First-principles data

| Formula | Space group | System | Method | Remark | Result | measured |
|---|---|---|---|---|---|---|
| orthorhombic HfRhGa | Pnma, #62 | - | GGA-PBEsol | without LO-TO splitting | highest-frequency Γ mode without LO–TO splitting 274 cm^-1 | - |
| cubic CoCuP | F-43m, #216 | on the lattice of CoCuAs | GGA-PBEsol | - | incompressibility 96 GPa | - |
| monoclinic PdNb2S6 | C2/m, #12 | +2.4% biaxial strain in the (010) plane, other dimensions held | BEEF-vdW | - | theoretical E_gap 0.00 eV | - |
| TlI-type SnS | - | +3% biaxial strain in the (001) plane | GGA-PBEsol | - | volume 24.0 A^3/atom | unstrained SnS (Pnma): volume = 24.31 Å³/atom (diffraction) |
| monoclinic ordered ZrSe1.5Te0.5 | C2/m, #12 | +1% uniaxial strain along [010] | HSE06+D3 | - | theoretical smallest direct gap 0.679 eV; energy relative to the unstrained structure 1.288 meV atom⁻¹; applied uniaxial stress (σ > 0 for tension) 1.003 GPa | - |
| trigonal PbV2O6 | P-31m, #162 | - | CHGNet 0.3.0 (machine-learned potential) | - | lowest zone-center optical phonon frequency (negative if imaginary) -161.6 cm^-1 | - |
| tetragonal Cu2MoTe4 | I-42m, #121 | - | DFT-LDA | doubtful: the gap is so narrow that the bands may be inverted | effective mass of electrons 0.58 mₑ | - |
| trigonal VPt3Se4Te4 | P3m1, #156 | no spin | rVV10 | - | volume 24.2 A^3/atom | - |
| cubic KRuO3 | Pm-3m, #221 | - | GGA-PBEsol | - | enthalpy of formation -1.26 eV atom⁻¹ | - |
| Ag2C3S3 | P-1 | on the lattice of Cu2C3S3 | GGA-PBEsol | - | electronic DOS in a window of about ±0.4 eV centered on the Fermi energy 0.191 states/eV per atom | - |
| tetragonal Sc2TiPd | P4/mmm, #123 | - | DFT-LDA | - | enthalpy of formation -0.39 eV atom⁻¹ | - |
| trigonal Fr2KI3 | P-3m1, #164 | P-3m1 order with 33% unlike pairs | GGA-PBEsol | - | volume 53.2 A^3/atom | - |
| monoclinic Mg2Cd3ZnS6 | P2/m, #10 | - | PET-OMAD-S (machine-learned potential) | - | volume 18.5 A^3/atom | - |
| tetragonal MnInAl2 | I4/mmm, #139 | - | HSE12s | - | electronic DOS in a window of about ±0.2 eV centered on the Fermi energy 0.369 states/eV per atom; DOS spin polarization near EF -14.01 %; maximum local spin moment 4.521 Bohr magnetons | - |
| tetragonal RhNi6Au | P4/mmm, #123 | - | GGA-PBEsol | - | mass per unit volume 11.57 g/cm^3; mean NN distance 2.516 Å; a-axis length 3.598 Å; unit-cell parameter c 7.225 Å; Au-site bond length averaged over the 12 nearest neighbours 2.577 Å | - |
| tetragonal Hf2RuNiBi2 | I-42d, #122 | - | HSE06 hybrid DFT | - | mass per unit volume 12.52 g/cm^3; mean NN distance 2.691 Å; a-axis length 6.289 Å; unit-cell parameter c 12.54 Å; Hf-site bond length averaged over the 4 nearest neighbours 2.721 Å | - |
| orthorhombic LaY2O4 | Cmcm, #63 | +1.5% biaxial strain in the (001) plane, other dimensions held | HISS | - | energy relative to the unstrained structure 7.467 meV atom⁻¹; average of the two in-plane principal stresses (tension taken as positive) 5.316 GPa | - |
| MgTiO3 perovskite | Pnma, #62 | - | GGA-PBEsol | - | theoretical smallest direct gap 2.472 eV | MgTiO3 (geikielite, R-3): band gap = 3.7 eV |
| Sr2Zn2GeSn | P-6m2 | - | GGA-PBEsol | - | electronic DOS in a window of about ±0.2 eV centered on the Fermi energy 0.289 states/eV per atom; isotropic shear modulus μ (Hill approximation) 33.12 GPa; Young's modulus (Voigt–Reuss–Hill average) 80.14 GPa; elastic constant C11 114.5 GPa; elastic constant C12 28.28 GPa; elastic constant C13 26.50 GPa | - |
| C6Br4F8N2O6 | P-1 | - | rVV10 | without LO-TO splitting | highest-frequency Γ mode without LO–TO splitting 1786 cm^-1 | - |
| triclinic C34H26 | P-1, #2 | - | HSE06+D3(BJ) | - | theoretical smallest direct gap 2.635 eV | - |
| VTiAs2 | Pmc21 | on the lattice of VCrAs2 | GGA-PBEsol | - | electronic DOS in a window of about ±0.2 eV centered on the Fermi energy 0.673 states/eV per atom; isotropic shear modulus μ (Hill approximation) 110.6 GPa; Young's modulus (Voigt–Reuss–Hill average) 282.3 GPa; νH 0.276; longitudinal wave speed cL in a polycrystal 6.998 km/s; polycrystalline transverse sound velocity 3.893 km/s | - |
| orthorhombic Ca2CoCuN2 | Pmmm, #47 | - | HSE06 hybrid DFT | - | theoretical E_gap 1.38 eV | - |
| trigonal MnNiS2O8 | P-3m1, #164 | - | HSE12s | - | theoretical E_gap 6.67 eV | - |